Pb3S2Se (space group C2/c) by DFT-HSE06 => calculated direct band gap 0.850 eV
TaCs3SeTe3 (space group #160) by DSH => calculated direct band gap 3.277 eV
ZnMgSe2 (space group #166), (0001) plane strained biaxially by +2% by DFT-r2SCAN => calculated direct band gap 1.037 eV
TlHfS2Cl (space group P21/m) by DFT (LDA) => calculated direct band gap 1.295 eV
cubic AlNaCs2F6 (space group #225), (001) plane strained biaxially by -1% by DFT-HSE06 => calculated direct band gap 9.074 eV, elastic strain energy 0.316 meV/atom, direction-averaged in-plane stress σip (positive for tension) -0.314 GPa
Rb3Cl2Br (space group #164) by mTASK => calculated direct band gap 9.144 eV
AgHg2InTe4 (space group I-42m) by DFT-HSE06 => calculated direct band gap 0.432 eV
WSSe (space group #160), (0001) plane strained biaxially by +0.5% by B3LYP => calculated direct band gap 2.604 eV; vs lab value: WSSe (alloy, P63/mmc): optical gap = 1.77 eV (1 layer, micro-photoluminescence peak)
zinc-blende ZnO, -1.6% [110] uniaxial strain by mBEEF => calculated direct band gap 1.284 eV; vs lab value: unstrained ZnO (zinc blende, F-43m): band gap = 3.27 eV
HgMg3Se4 (space group #215), (111) plane strained biaxially by +1.6% by DFT-r2SCAN => calculated direct band gap 1.660 eV
YK2O6I (space group #225) by DFT (LDA) => calculated direct band gap 1.337 eV
BeSrPH (space group #156) by TASK => calculated direct band gap 3.274 eV